DFT results

1. Pt₅Mn [Cmmm], (010) plane strained biaxially by -1%: HISS volume 15.0 Å³/atom
2. HgPbS₂ [P3m1]: rev-vdW-DF2 volume 31.3 Å³/atom
3. L12 Zn₃Nb: N12 volume 14.8 Å³/atom; vs experimental value: volume 15.22 Å³/atom (diffraction)
4. GaCl₂I [C2/m], P = 1.5 GPa: rVV10 volume 29.9 Å³/atom
5. Sn₅GeSi₄C₂ [Cm]: HSE06 hybrid DFT volume 21.6 Å³/atom
6. MgBa₂S₃ [Immm]: WC volume 27.3 Å³/atom
7. SnSe₂ (tin diselenide) [R3̄m], P = 6 GPa: vdW-DF3-opt1 volume 23.0 Å³/atom; vs experimental value: SnSe2 (P-3m1) at ambient pressure: volume 25.74 Å³/atom (diffraction)
8. AlCsSe₃ [Cc], (001) plane strained biaxially by +1.6%: HSE06 hybrid DFT (remark: doubtful: two programs disagree under PBEsol) volume 35.8 Å³/atom
9. Al₇Cu [Fm3̄m]: DFT-LDA volume 15.0 Å³/atom
10. Al₂PAs [R3m], (0001) plane strained biaxially by +0.75%: PET-OMat-S+D3(BJ) (machine-learned potential) volume 21.7 Å³/atom
11. TiV2MoN4 [P3m1]: r2SCAN meta-GGA volume 9.2 Å³/atom
12. BiCuNa₂ [Cmcm]: SevenNet-0 (machine-learned potential) volume 26.0 Å³/atom